DFT results

1. cubic CdLaLiSc [F-43m]: HSE06 hybrid DFT lowest zone-center optical phonon frequency (negative if imaginary) 103.8 cm^-1
2. rhombohedral C2TaTi [R3m]: r2SCAN meta-GGA average DOS within approximately ±0.2 eV of the Fermi level 0.437 states/eV per atom, mean Fermi speed 3.597 10⁵ m/s
3. rhombohedral CdMg2O5Zn2 [R3m]: BEEF-vdW E_f -1.87 eV/atom
4. rhombohedral BiFeO3, ε_biax = +1% in the (10-10) plane: r2SCAN+rVV10 maximum local spin moment 3.876 Bohr magnetons, ΔE vs. the undeformed cell 1.099 meV per atom, average in-plane stress (tensile positive) 1.408 GPa; vs measured: BiFeO3 (R3c): ordered moment 3.9 μB (for Fe, give or take 0.2, including the spin that spreads onto neighbouring oxygen, at 5 K, by inelastic neutron scattering, on a single crystal)